## WSrBa₂O₆ [R-3, No. 148]
DFT-r2SCAN results
slope of E_g versus pressure: 16.3 meV/GPa
theoretical V(dE_g/dV): -1.83 eV
theoretical hydrostatic deformation potential of the lowest direct gap (dE/d ln V): -1.89 eV
bulk modulus −V(∂P/∂V): 113 GPa

## Fe₃O₂F₄ [C2/m, No. 12]
r2SCAN+U results
slope of E_g versus pressure: -5.8 meV/GPa
theoretical V(dE_g/dV): 0.81 eV
theoretical hydrostatic deformation potential of the lowest direct gap (dE/d ln V): 0.69 eV
logarithmic volume derivative of the magnetic moment: 0.12
bulk modulus −V(∂P/∂V): 139 GPa

## AuCN [P6mm, No. 183]
r2SCAN+rVV10 results
slope of E_g versus pressure: -267 meV/GPa
theoretical V(dE_g/dV): 6.60 eV
theoretical hydrostatic deformation potential of the lowest direct gap (dE/d ln V): 6.17 eV
bulk modulus −V(∂P/∂V): 24.7 GPa

## Ga₂CaSb₂O₇ [R32, No. 155]
DFT-r2SCAN results
slope of E_g versus pressure: -37.1 meV/GPa
theoretical V(dE_g/dV): 2.22 eV
theoretical hydrostatic deformation potential of the lowest direct gap (dE/d ln V): 1.40 eV
bulk modulus −V(∂P/∂V): 59.8 GPa

## Cs₂In₂Te₆O₁₆ [P-1, No. 2]
DFT-r2SCAN results
slope of E_g versus pressure: 2.0 meV/GPa
theoretical V(dE_g/dV): -0.06 eV
theoretical hydrostatic deformation potential of the lowest direct gap (dE/d ln V): 0.17 eV
bulk modulus −V(∂P/∂V): 28.1 GPa

## IrBiF₈ [P2₁/m, No. 11]
r2SCAN+rVV10 results
slope of E_g versus pressure: -40.2 meV/GPa
theoretical V(dE_g/dV): 1.32 eV
theoretical hydrostatic deformation potential of the lowest direct gap (dE/d ln V): 1.32 eV
logarithmic volume derivative of the magnetic moment: 0.06
bulk modulus −V(∂P/∂V): 32.9 GPa

## MoSnScO₆ [P4₂nm, No. 102]
r2SCAN+U results
slope of E_g versus pressure: 1.0 meV/GPa
theoretical V(dE_g/dV): -0.21 eV
theoretical hydrostatic deformation potential of the lowest direct gap (dE/d ln V): -0.31 eV
logarithmic volume derivative of the magnetic moment: 0.46
bulk modulus −V(∂P/∂V): 212 GPa

## C24H20BCs [I-42m]
r2SCAN+rVV10 results
slope of E_g versus pressure: -120 meV/GPa
theoretical V(dE_g/dV): 1.05 eV
theoretical hydrostatic deformation potential of the lowest direct gap (dE/d ln V): 0.60 eV
bulk modulus −V(∂P/∂V): 8.8 GPa

## Cr₂SrBa₂O₈ [P1, No. 1]
r2SCAN+U results
slope of E_g versus pressure: -4.5 meV/GPa
theoretical V(dE_g/dV): 0.36 eV
theoretical hydrostatic deformation potential of the lowest direct gap (dE/d ln V): 0.20 eV
logarithmic volume derivative of the magnetic moment: 0.14
bulk modulus −V(∂P/∂V): 78.7 GPa

## MgGa2TeS6 [C2/c]
DFT-r2SCAN results
slope of E_g versus pressure: 22.3 meV/GPa
theoretical V(dE_g/dV): -1.13 eV
theoretical hydrostatic deformation potential of the lowest direct gap (dE/d ln V): -0.97 eV
bulk modulus −V(∂P/∂V): 50.6 GPa

## ordered SrSe₀.₅S₀.₅ [P4/nmm, No. 129]
r2SCAN+rVV10 results
slope of E_g versus pressure: -45.1 meV/GPa
theoretical V(dE_g/dV): 2.26 eV
theoretical hydrostatic deformation potential of the lowest direct gap (dE/d ln V): 2.26 eV
bulk modulus −V(∂P/∂V): 50.1 GPa

## La3AgSnSe7 [P63]
r2SCAN+rVV10 results
slope of E_g versus pressure: -37.5 meV/GPa
theoretical V(dE_g/dV): 2.08 eV
theoretical hydrostatic deformation potential of the lowest direct gap (dE/d ln V): 0.78 eV
bulk modulus −V(∂P/∂V): 55.6 GPa

## Bi₂Mn₂Ca [P-3m1, No. 164]
r2SCAN+rVV10 results
slope of E_g versus pressure: -40.1 meV/GPa
theoretical V(dE_g/dV): 1.75 eV
theoretical hydrostatic deformation potential of the lowest direct gap (dE/d ln V): -3.33 eV
logarithmic volume derivative of the magnetic moment: 0.20
bulk modulus −V(∂P/∂V): 43.6 GPa
measured: bulk modulus 38.6 GPa (trigonal La2O3-type, single crystal, 296 K, single-crystal XRD compression curve)

## ordered W₀.₅Mo₀.₅Se₁.₅S₀.₅ [P3m1, No. 156]
r2SCAN+rVV10 results
slope of E_g versus pressure: -16.5 meV/GPa
theoretical V(dE_g/dV): 0.65 eV
theoretical hydrostatic deformation potential of the lowest direct gap (dE/d ln V): -1.59 eV
bulk modulus −V(∂P/∂V): 39.5 GPa

## Zn₂Sr₂Sb₂O [P6₃/mmc, No. 194]
DFT-r2SCAN results
slope of E_g versus pressure: -28.3 meV/GPa
theoretical V(dE_g/dV): 1.53 eV
theoretical hydrostatic deformation potential of the lowest direct gap (dE/d ln V): -1.26 eV
bulk modulus −V(∂P/∂V): 54.1 GPa

## RbBrF₆ [R-3m, No. 166]
DFT-r2SCAN results
slope of E_g versus pressure: -32.3 meV/GPa
theoretical V(dE_g/dV): 0.59 eV
theoretical hydrostatic deformation potential of the lowest direct gap (dE/d ln V): 0.37 eV
bulk modulus −V(∂P/∂V): 18.3 GPa

## TiLaSiO₅ [C2/c, No. 15]
r2SCAN+U results
slope of E_g versus pressure: -3.0 meV/GPa
theoretical V(dE_g/dV): 0.41 eV
theoretical hydrostatic deformation potential of the lowest direct gap (dE/d ln V): 0.41 eV
logarithmic volume derivative of the magnetic moment: 0.08
bulk modulus −V(∂P/∂V): 138 GPa

## GaAgTeS [I2₁2₁2₁, No. 24]
r2SCAN+rVV10 results
slope of E_g versus pressure: 39.2 meV/GPa
theoretical V(dE_g/dV): -2.09 eV
theoretical hydrostatic deformation potential of the lowest direct gap (dE/d ln V): -3.48 eV
bulk modulus −V(∂P/∂V): 53.3 GPa

## GaKSe₂ [C2/c, No. 15]
r2SCAN+rVV10 results
slope of E_g versus pressure: 116 meV/GPa
theoretical V(dE_g/dV): -3.50 eV
theoretical hydrostatic deformation potential of the lowest direct gap (dE/d ln V): -3.50 eV
bulk modulus −V(∂P/∂V): 30.2 GPa

## Sn₂HfF₈ [C2/m, No. 12]
r2SCAN+rVV10 results
slope of E_g versus pressure: -80.7 meV/GPa
theoretical V(dE_g/dV): 1.60 eV
bulk modulus −V(∂P/∂V): 19.9 GPa

## ZnTlP₃O₉ [Pbcm, No. 57]
DFT-r2SCAN results
slope of E_g versus pressure: -55.6 meV/GPa
theoretical V(dE_g/dV): 2.02 eV
bulk modulus −V(∂P/∂V): 36.4 GPa

## Ba2CuF6 [Cmce]
DFT-r2SCAN results
slope of E_g versus pressure: -73.3 meV/GPa
theoretical V(dE_g/dV): 4.43 eV
theoretical hydrostatic deformation potential of the lowest direct gap (dE/d ln V): 4.41 eV
logarithmic volume derivative of the magnetic moment: 0.09
bulk modulus −V(∂P/∂V): 60.5 GPa

## BaSrAs2 [P-62m]
r2SCAN+rVV10 results
slope of E_g versus pressure: 9.4 meV/GPa
theoretical V(dE_g/dV): -0.38 eV
theoretical hydrostatic deformation potential of the lowest direct gap (dE/d ln V): 0.46 eV
bulk modulus −V(∂P/∂V): 40.4 GPa

## VTiS₃ [R-3, No. 148]
DFT-r2SCAN results
slope of E_g versus pressure: -31.7 meV/GPa
theoretical V(dE_g/dV): 2.89 eV
theoretical hydrostatic deformation potential of the lowest direct gap (dE/d ln V): 2.89 eV
logarithmic volume derivative of the magnetic moment: 1.00
bulk modulus −V(∂P/∂V): 91.2 GPa

## Ca2GeSe3 [Immm]
r2SCAN+rVV10 results
slope of E_g versus pressure: -23.2 meV/GPa
theoretical V(dE_g/dV): 1.32 eV
theoretical hydrostatic deformation potential of the lowest direct gap (dE/d ln V): 0.75 eV
bulk modulus −V(∂P/∂V): 56.8 GPa

## β-NiO₂H₂
r2SCAN+U+rVV10 results
slope of E_g versus pressure: 76.6 meV/GPa
theoretical V(dE_g/dV): -4.97 eV
theoretical hydrostatic deformation potential of the lowest direct gap (dE/d ln V): -5.03 eV
logarithmic volume derivative of the magnetic moment: 0.01
bulk modulus −V(∂P/∂V): 64.9 GPa
measured: bulk modulus 88 GPa

## ReBa₂NaO₆ [Fm-3m, No. 225]
DFT-r2SCAN results
slope of E_g versus pressure: 6.8 meV/GPa
theoretical V(dE_g/dV): -0.64 eV
theoretical hydrostatic deformation potential of the lowest direct gap (dE/d ln V): -0.68 eV
bulk modulus −V(∂P/∂V): 93.9 GPa

## CrY₂O₆ [I-42m, No. 121]
DFT-r2SCAN results
slope of E_g versus pressure: -1.2 meV/GPa
theoretical V(dE_g/dV): 0.16 eV
theoretical hydrostatic deformation potential of the lowest direct gap (dE/d ln V): 1.49 eV
bulk modulus −V(∂P/∂V): 134 GPa

## Sr₃B₆O₁₃H₂ [P-1, No. 2]
DFT-r2SCAN results
slope of E_g versus pressure: 73.0 meV/GPa
theoretical V(dE_g/dV): -6.42 eV
theoretical hydrostatic deformation potential of the lowest direct gap (dE/d ln V): -6.42 eV
bulk modulus −V(∂P/∂V): 87.9 GPa

## NiPNO₅ [Pmn2₁, No. 31]
r2SCAN+U+rVV10 results
slope of E_g versus pressure: 49.9 meV/GPa
theoretical V(dE_g/dV): -1.11 eV
theoretical hydrostatic deformation potential of the lowest direct gap (dE/d ln V): -1.44 eV
logarithmic volume derivative of the magnetic moment: 0.02
bulk modulus −V(∂P/∂V): 22.2 GPa

## 2H-GaAgO₂ [P6₃/mmc, No. 194]
DFT-r2SCAN results
slope of E_g versus pressure: 18.4 meV/GPa
theoretical V(dE_g/dV): -2.89 eV
theoretical hydrostatic deformation potential of the lowest direct gap (dE/d ln V): -4.41 eV
bulk modulus −V(∂P/∂V): 157 GPa
measured: GaAgO2 (delafossite, R-3m): bulk modulus 172 GPa (powder, high-pressure X-ray diffraction)

## MgBi₄O₉ [P2/c, No. 13]
DFT-r2SCAN results
slope of E_g versus pressure: 10.2 meV/GPa
theoretical V(dE_g/dV): -0.92 eV
bulk modulus −V(∂P/∂V): 89.5 GPa